Computed values

CuC$_4$N$_3$ (Ima2) | r2SCAN | calculated least direct gap: 2.89 eV
cristobalite-type BPO4 (I-4) | PBE0 | volume: 11 Å³ per atom [observed: volume 10.38 Å³/atom (diffraction)]